Calculated properties

Calculations on cubic CdHf3N4 (Pm-3m, No. 221) with HSE12s yield a ν_VRH of 0.252, a polycrystalline longitudinal sound velocity of 6.170 km s⁻¹, a transverse elastic wave velocity in the polycrystal of 3.551 km s⁻¹ and a Debye characteristic temperature from elastic data of 514.8 K. With DFT-PBEsol, we obtain for cubic Ti6PdSb (Pm-3, No. 200) a ν_VRH of 0.297, a polycrystalline longitudinal sound velocity of 5.839 km s⁻¹, a transverse elastic wave velocity in the polycrystal of 3.136 km s⁻¹ and a Debye characteristic temperature from elastic data of 411.2 K. Measurements on TiAl3 (I4/mmm) find a Poisson's ratio of 0.16 (single crystal) and a Debye temperature of 681 K (single crystal, 295 K, from elastic constants, ultrasonic velocities). With PET-OMAD-S (machine-learned potential), we obtain for L12 titanium trialuminide (Pm-3m, No. 221) a ν_VRH of 0.249, a polycrystalline longitudinal sound velocity of 7.122 km s⁻¹, a transverse elastic wave velocity in the polycrystal of 4.115 km s⁻¹ and a Debye characteristic temperature from elastic data of 546.7 K. Calculations on cubic tricalcium silicate (P-43m, No. 215) with MACE-MPA-0 (machine-learned potential) yield a ν_VRH of 0.324, a polycrystalline longitudinal sound velocity of 7.151 km s⁻¹, a transverse elastic wave velocity in the polycrystal of 3.652 km s⁻¹ and a Debye characteristic temperature from elastic data of 505.5 K. With DFT (LDA), we obtain for Ta3Mo5 (Im-3m) a ν_VRH of 0.322, a polycrystalline longitudinal sound velocity of 5.505 km s⁻¹, a transverse elastic wave velocity in the polycrystal of 2.822 km s⁻¹ and a Debye characteristic temperature from elastic data of 375.8 K. With DFT-PBEsol, we obtain for cubic ordered Cd0.5Zn0.5In2O4 (F-43m, No. 216) a ν_VRH of 0.343, a polycrystalline longitudinal sound velocity of 5.571 km s⁻¹, a transverse elastic wave velocity in the polycrystal of 2.723 km s⁻¹ and a Debye characteristic temperature from elastic data of 384.4 K. With DFT-PBEsol, we obtain for W2IrNi (Pmmm) a ν_VRH of 0.308, a polycrystalline longitudinal sound velocity of 5.273 km s⁻¹, a transverse elastic wave velocity in the polycrystal of 2.778 km s⁻¹ and a Debye characteristic temperature from elastic data of 384.4 K. With DFT-PBEsol, we obtain for cubic Ba2TlVO6 (Fm-3m, No. 225) a ν_VRH of 0.298, a polycrystalline longitudinal sound velocity of 5.438 km s⁻¹, a transverse elastic wave velocity in the polycrystal of 2.915 km s⁻¹ and a Debye characteristic temperature from elastic data of 404.3 K. With DFT-PBEsol, we obtain for A15 Ti3Pd a ν_VRH of 0.352, a polycrystalline longitudinal sound velocity of 5.704 km s⁻¹, a transverse elastic wave velocity in the polycrystal of 2.725 km s⁻¹ and a Debye characteristic temperature from elastic data of 365.4 K. With DFT-PBEsol, we obtain for WMoPt2 (Cmmm) a ν_VRH of 0.280, a polycrystalline longitudinal sound velocity of 5.346 km s⁻¹, a transverse elastic wave velocity in the polycrystal of 2.954 km s⁻¹ and a Debye characteristic temperature from elastic data of 397.4 K. With DFT-PBEsol, we obtain for elpasolite Cs2NaLuBr6 a ν_VRH of 0.272, a polycrystalline longitudinal sound velocity of 2.621 km s⁻¹, a transverse elastic wave velocity in the polycrystal of 1.466 km s⁻¹ and a Debye characteristic temperature from elastic data of 149.1 K. Calculations on cubic perovskite cesium magnesium chloride (Pm-3m, No. 221) with DFT (LDA) yield a ν_VRH of 0.249, a polycrystalline longitudinal sound velocity of 4.564 km s⁻¹, a transverse elastic wave velocity in the polycrystal of 2.637 km s⁻¹ and a Debye characteristic temperature from elastic data of 301.6 K. Measurements on InP (F-43m) find a Poisson's ratio of 0.369 (zincblende, 300 K, stress and strain within {111} plane; derived from measured elastic constants, ultrasonic wave velocity), a microindentation hardness of 540 kgf/mm², or 5.3 GPa, a longitudinal speed of sound of 5.13 km/s (zincblende, 300 K), a transverse speed of sound of 3.103 km/s (zincblende, 300 K, one of two shear modes) and a Debye temperature of 321 K. Calculations on zincblende indium phosphide with DFT (r2SCAN) yield a ν_VRH of 0.284, an estimated Vickers hardness (empirical correlation) of 5.240 GPa, a polycrystalline longitudinal sound velocity of 4.943 km s⁻¹, a transverse elastic wave velocity in the polycrystal of 2.716 km s⁻¹ and a Debye characteristic temperature from elastic data of 305.3 K. With DFT (LDA), we obtain for cubic Sc3GeO (Pm-3m, No. 221) a ν_VRH of 0.330, a polycrystalline longitudinal sound velocity of 6.258 km s⁻¹, a transverse elastic wave velocity in the polycrystal of 3.154 km s⁻¹ and a Debye characteristic temperature from elastic data of 423.5 K. Calculations on cubic IrAsTe (P213, No. 198) with DFT-PBEsol yield a ν_VRH of 0.246, a polycrystalline longitudinal sound velocity of 5.073 km s⁻¹, a transverse elastic wave velocity in the polycrystal of 2.945 km s⁻¹ and a Debye characteristic temperature from elastic data of 361.1 K. With DFT-PBEsol, we obtain for A15 V3Au (Pm-3n) a ν_VRH of 0.340, a polycrystalline longitudinal sound velocity of 5.477 km s⁻¹, a transverse elastic wave velocity in the polycrystal of 2.699 km s⁻¹ and a Debye characteristic temperature from elastic data of 375.3 K. Calculations on cubic Zr3GaC (Pm-3m, No. 221) with hybrid DFT (HSE06) yield a ν_VRH of 0.256, a polycrystalline longitudinal sound velocity of 6.338 km s⁻¹, a transverse elastic wave velocity in the polycrystal of 3.632 km s⁻¹ and a Debye characteristic temperature from elastic data of 458.1 K. Calculations on tetragonal FeIn3 (P42/mnm, No. 136) with hybrid DFT (HSE06) yield a ν_VRH of 0.243, a polycrystalline longitudinal sound velocity of 4.465 km s⁻¹, a transverse elastic wave velocity in the polycrystal of 2.602 km s⁻¹ and a Debye characteristic temperature from elastic data of 313.5 K. Calculations on Hf3TaN (Pm-3m) with DFT (LDA) yield a ν_VRH of 0.266, a polycrystalline longitudinal sound velocity of 4.788 km s⁻¹, a transverse elastic wave velocity in the polycrystal of 2.704 km s⁻¹ and a Debye characteristic temperature from elastic data of 350.6 K. Calculations on LaAlBr6 (Fm-3m) with AM05 yield a ν_VRH of 0.317, a polycrystalline longitudinal sound velocity of 3.832 km s⁻¹, a transverse elastic wave velocity in the polycrystal of 1.983 km s⁻¹ and a Debye characteristic temperature from elastic data of 194.2 K. Calculations on cubic BaPt4Cd (F-43m, No. 216) with hybrid DFT (HSE06) yield a ν_VRH of 0.341, a polycrystalline longitudinal sound velocity of 3.703 km s⁻¹, a transverse elastic wave velocity in the polycrystal of 1.817 km s⁻¹ and a Debye characteristic temperature from elastic data of 225.9 K. Calculations on orthorhombic La2PdZn (Amm2, No. 38) with DFT-PBEsol yield a ν_VRH of 0.407, a polycrystalline longitudinal sound velocity of 3.028 km s⁻¹, a transverse elastic wave velocity in the polycrystal of 1.199 km s⁻¹ and a Debye characteristic temperature from elastic data of 137.8 K. With DFT-PBEsol, we obtain for monoclinic ordered In0.5Ga0.5AsO4 (C2, No. 5) (remark: doubtful: two programs disagree under PBEsol) a ν_VRH of 0.119. Calculations on cubic CsRbTe (F-43m, No. 216) with DFT-PBEsol yield a ν_VRH of 0.326, a polycrystalline longitudinal sound velocity of 2.257 km s⁻¹, a transverse elastic wave velocity in the polycrystal of 1.147 km s⁻¹ and a Debye characteristic temperature from elastic data of 101.6 K. Calculations on HfCuPtPd (Pmmm) with DFT-PBEsol yield a ν_VRH of 0.396, a polycrystalline longitudinal sound velocity of 4.161 km s⁻¹, a transverse elastic wave velocity in the polycrystal of 1.728 km s⁻¹ and a Debye characteristic temperature from elastic data of 235.0 K. As measured, Nb2TiMo (alloy, Im-3m) has a Debye temperature of 322 K (calorimetric, T^3 term of low-temperature heat capacity). With DFT-PBEsol, we obtain for Nb2TiMo (C2/m) a ν_VRH of 0.389, a polycrystalline longitudinal sound velocity of 5.434 km s⁻¹, a transverse elastic wave velocity in the polycrystal of 2.318 km s⁻¹ and a Debye characteristic temperature from elastic data of 306.5 K. Calculations on orthorhombic Sr2PtAl (Amm2, No. 38) with DFT-PBEsol yield a ν_VRH of 0.321, a polycrystalline longitudinal sound velocity of 3.184 km s⁻¹, a transverse elastic wave velocity in the polycrystal of 1.635 km s⁻¹ and a Debye characteristic temperature from elastic data of 177.7 K. With DFT-PBEsol, we obtain for orthorhombic Pt2AgZn (Pmmm, No. 47) a ν_VRH of 0.385, a polycrystalline longitudinal sound velocity of 4.063 km s⁻¹, a transverse elastic wave velocity in the polycrystal of 1.758 km s⁻¹ and a Debye characteristic temperature from elastic data of 240.3 K. With DFT-PBEsol, we obtain for cubic Ni3InC (Pm-3m, No. 221) a ν_VRH of 0.338, a polycrystalline longitudinal sound velocity of 5.923 km s⁻¹, a transverse elastic wave velocity in the polycrystal of 2.929 km s⁻¹ and a Debye characteristic temperature from elastic data of 438.1 K. With DFT-PBEsol, we obtain for half-Heusler HfPtPb a ν_VRH of 0.318, a polycrystalline longitudinal sound velocity of 3.853 km s⁻¹, a transverse elastic wave velocity in the polycrystal of 1.990 km s⁻¹ and a Debye characteristic temperature from elastic data of 237.6 K. Calculations on cubic Hf3SnO8 (P-43m, No. 215) with DFT-PBEsol yield a ν_VRH of 0.387, a polycrystalline longitudinal sound velocity of 5.637 km s⁻¹, a transverse elastic wave velocity in the polycrystal of 2.418 km s⁻¹ and a Debye characteristic temperature from elastic data of 367.2 K. Calculations on La2Co3AgSi4 (C222) with DFT-PBEsol yield a ν_VRH of 0.277, a polycrystalline longitudinal sound velocity of 5.583 km s⁻¹, a transverse elastic wave velocity in the polycrystal of 3.099 km s⁻¹ and a Debye characteristic temperature from elastic data of 403.7 K.